Calculated properties

orthorhombic Ni2KF7 [Imma, orthorhombic] by r²SCAN+U => calculated minimum vertical gap between the valence and conduction bands 0.43 eV
K2TaO3(OH) [Cm] by DFT (r2SCAN) => shear modulus of elasticity 41 GPa, Young modulus 102 GPa
Li5Fe2Si2O9 [C2/m] by r²SCAN+U => calculated minimum vertical gap between the valence and conduction bands 1.42 eV
ZnGaAsTe [Pmn21] by r²SCAN+rVV10 => calculated energy gap 0.9 eV
MgSiN2 [Pmc21] by hybrid DFT (HSE06) => formation enthalpy -1.2 eV per atom
hexagonal Ga2Gd [P6/mmm, hexagonal] by DFT (r2SCAN) => shear modulus of elasticity 63 GPa, Young modulus 150 GPa
tetragonal In2Pt4Rh4P [P4/mmm, tetragonal] by DFT (r2SCAN) => magnetization M 0.0 μ_B/atom
rhombohedral Cr4Cd2SeS7 [R3m, rhombohedral] by DFT (r2SCAN) => magnetization M 0.9 μ_B/atom
orthorhombic TaCu3Se2S2 [Cmm2, orthorhombic] by DFT (r2SCAN) => calculated density 5.68 g/cc, decomposition energy ΔEd (compound minus competing phases) -2 meV per atom, cohesive energy Ec 4.49 eV per atom
cubic MoMgO4 [F-43m, cubic] by r²SCAN+U => atomic volume 26 Å3/atom [measured: MoMgO4 (C2/m): volume 13.23 Å³/atom (293 K, diffraction)]
BaCdSi2O6 [C2/c] by DD-r²SCANH with spin-orbit coupling => calculated energy gap 7.2 eV
rhombohedral FeMgBi2O6 [R3, rhombohedral] by r²SCAN+U => calculated energy gap 0.5 eV
triclinic Ni5Ba5F29 [P1, triclinic] by r²SCAN+U => formation enthalpy -2.7 eV per atom
Na2Mn(CO3)2 [R-3] by r²SCAN+U => atomic volume 11 Å3/atom
rhombohedral Ba2SbI [R-3m, rhombohedral] by hybrid DFT (HSE06) => calculated energy gap 1.5 eV
hexagonal Zn3Na2RbAs3 [P6322, hexagonal] by DFT (r2SCAN) => formation enthalpy -0.5 eV per atom
orthorhombic FeCoBi2O6 [Pmn21, orthorhombic] by r²SCAN+U => calculated density 7.82 g/cc, decomposition energy ΔEd (compound minus competing phases) 29 meV per atom
monoclinic CdHgBa4P4 [Cm, monoclinic] by DFT (r2SCAN) => clamped-ion permittivity ε∞ computed with the r2SCAN functional 9.58
monoclinic CuTl3F6 [C2/m, monoclinic] by DFT (r2SCAN) => atomic volume 17 Å3/atom
orthorhombic Cs2Te5 [Cmcm, orthorhombic] by hybrid DFT (HSE06) => calculated minimum vertical gap between the valence and conduction bands 1.07 eV, calculated fundamental gap including spin–orbit effects 0.97 eV, calculated density 4.91 g/cc
cubic Fe2Co3Cd3O12 [Ia-3d, cubic] by r²SCAN+U => formation enthalpy -1.1 eV per atom
CsLaS2 [R-3m] by HSEsol => calculated minimum vertical gap between the valence and conduction bands 3.41 eV, calculated density 4.41 g/cc, decomposition energy ΔEd (compound minus competing phases) -123 meV per atom
monoclinic WFeCl5 [C2/m, monoclinic] by r²SCAN+U+rVV10 => site magnetic moment (max.) 3.59 μB, μ_0M_s 0.49 T
cotunnite-type ZrO2 [Pnma], compare: structure by LDA against the same structure => E − E_ref (LDA, ref: lower-energy structure in the trial report) 42 meV per atom